Within LAK, calcium lead chloride (Ca2PbCl6) [P-3m1] is found to have a directional harmonic mean hole mass ⟨1/m_h*⟩⁻¹ of 1.361 m₀.
Within DFT-PBE, indium gallium aluminum oxide (In2GaAlO6) [Cm] ((001) in-plane biaxial strain of +1%) is found to have a length of lattice vector a of 12.86 angstrom, a lattice parameter b of 3.253 angstrom, a lattice constant c of 6.066 angstrom, a density ρ of 5.654 g/cm^3, a mean nearest-neighbour (NN) spacing of 1.941 angstrom and a minimum first-shell coordination distance d_min of O of 1.840 angstrom.
Experimentally, GaN (wurtzite, P63mc) has a band gap of 3.5 eV. gallium nitride (GaN) [P63/mmc] was studied in GW (G₀W₀@PBE), where its computed minimum vertical band gap equals 2.797 eV.
Sc2GaAlO6 [R3] was studied in DFT-PBEsol, where its length of lattice vector a equals 5.123 angstrom, its lattice constant c equals 13.47 angstrom, its density ρ equals 4.600 g/cm^3, its mean nearest-neighbour (NN) spacing equals 1.938 angstrom, its minimum first-shell coordination distance d_min of Al equals 1.881 angstrom and its longest Al–X distance (X = first-shell neighbor) equals 1.983 angstrom.
Experiment gives CdS (P63mc) a volume of 25.12 Å³/atom (diffraction). Within PET-MAD-S 1.6 (machine-learned potential), wurtzite CdS is found to have a V/N of 25.4 A^3/atom.
An atomically thin sheet of HfZrS2Se2 (strained -1% along both in-plane axes) was studied in PET-OMat-S+D3(BJ) (machine-learned potential) (remark: without LO-TO splitting), where its maximum zone-center phonon frequency (no LO-TO splitting) equals 312 1/cm.
titanium platinum selenide (Ti2Pt3Se10) [P-3m1] ((0001) in-plane biaxial strain of +2.4%) was studied in optB88-vdW, where its computed energy band gap equals 0.00 eV.
the Co-Pt-Al compound Co3Pt3Al2 [Fmmm] (at the lattice parameters of Co3Au3Al2) was studied in DFT-PBEsol, where its mean nearest-neighbour (NN) spacing equals 2.666 angstrom and its average nearest-neighbor distance at the 12-coordinate Pt site equals 2.678 angstrom.
Within PET-OMat-S (machine-learned potential), the Mn-Ir-Ga compound MnIrGa2 [P4/mmm] is found to have a G_H of 50.70 GPa, a VRH Young's modulus of 134.6 GPa, an elastic stiffness c11 of 248.4 GPa, an elastic stiffness c12 of 60.30 GPa, an elastic stiffness c13 of 109.1 GPa and an elastic stiffness c33 of 138.8 GPa.
CrCuSeTe [P3m1] was studied in DFT (LDA), where its density of states within about 0.2 eV of the Fermi energy equals 0.258 states/eV per atom, its ⟨v_F⟩ equals 3.402 10⁵ m/s, its DOS spin polarization near E_F equals 66.30 % and its maximum local spin moment equals 3.212 Bohr magnetons.
Experimentally, TiAl3 (I4/mmm) has a C44 of 92 GPa (tetragonal, single crystal), a Poisson's ratio of 0.196 (ultrasonic pulse echo) and a Debye temperature of 681 K (single crystal, 295 K, from elastic constants, ultrasonic velocities). Within EAM (force field), D022 TiAl3 [I4/mmm] (remark: doubtful: it relaxed to a cell whose proportions differ from the given one's by over 8%) is found to have an elastic stiffness c44 of 24.45 GPa, a ν (Hill average) of 0.316, a longitudinal sound velocity v_l (polycrystalline) of 4.922 km/s, an aggregate shear-wave velocity V_S of 2.553 km/s and a θ_D from the mean sound velocity of 330.3 K.
Within PET-OMAD-S (machine-learned potential), Pb3SnSeTe3 [P4/mmm] (remark: without LO-TO splitting) is found to have a maximum zone-center phonon frequency (no LO-TO splitting) of 116 1/cm.
A sheet of In2TeSe was studied in DFT-PBE, where its computed energy band gap equals 1.22 eV.
Within DFT (r2SCAN), indium gallium phosphide (InGaP2) [P-4m2] (at the lattice parameters of InGaAs2) is found to have a B_0 of 45 GPa.
A sheet of In2SeS was studied in DFT-PBEsol, where its lowest ω_opt(Γ) (< 0 if imaginary) equals 36.04 1/cm.
magnesium fluoride (MgF2) [P3121] was studied in DFT-PBEsol (remark: doubtful), where its directional harmonic mean hole mass ⟨1/m_h*⟩⁻¹ equals 8.693 m₀.